Simulation summary

vdW-DF-cx gives Li5TaO5 in C2/m (+1.5% uniaxial strain along [100], other dimensions held) a strain-induced change in total energy of 1.135 meV per atom and a uniaxial stress σ (positive in tension) of 2.400 GPa.
DFT (PBEsol) gives Zr2AgC in P63/mmc (-1% biaxial strain in the (0001) plane) an a-axis length of 3.226 Å, a lattice parameter c of 14.74 Å, a D_calc of 7.558 g cm⁻³, a ⟨dNN⟩ of 2.456 Å, a distance from carbon to the closest atom in its first coordination shell of 2.262 Å and a largest C–ligand distance in the first coordination shell of 2.262 Å.
PBE+U predicts that Mg7Gd6Cu16 in Fm-3m has a net magnetization of 1.57 μB/atom.
Measurements on NaCrSe2 (R-3m) at ambient pressure find an ordered moment of 2.36 μB (for Cr, powder neutron diffraction). DFT (PBEsol) gives NaCrSe2 in C2/m (at 1 GPa) (remark: not the ground state) a highest spin moment of any atom of 2.729 Bohr magnetons.
DFT (PBEsol) gives Na3Li3Cl4I2 in P2/m (+3% biaxial strain in the (100) plane) a me* of 0.40 m_0.
HSE06@PBE gives CdGeO3 in R-3c a computed direct band gap of 2.692 eV.
PET-MAD-S 1.6 (machine-learned potential) predicts that Cs2CuInI6 in Fm-3m has a formation energy from the elements of -1.14 eV per atom.
Measurements on unstrained ZrN (cubic rocksalt, Fm-3m) find a bulk modulus of 249 GPa. vdW-DF-cx gives ZrN in Fm-3m (on the lattice of TiN) a bulk modulus K of 643 GPa.
DFT (PBEsol) gives LaFeSi in P4/nmm (-4.5% uniaxial strain along [001]) (remark: without LO-TO splitting) a maximum zone-center phonon frequency (no LO-TO splitting) of 381 cm^-1.
In the lab, Co3Sn2S2 (R-3m) shows a saturation moment per atom of 0.1243 μB (powder, magnetisation). DFT (LDA) gives Co3Sn2S2 in R-3m a net magnetization of 0.11 μB/atom.
SCAN gives CaLa2HfZn4 in R-3m a DOS within ~0.2 eV of EF of 0.927 states/eV per atom.
PW91 gives GaSb in I-4m2 (remark: doubtful: it includes the strain energy of another functional's geometry) a total energy per atom referenced to the wurtzite (B4) structure of 185.6 meV per atom.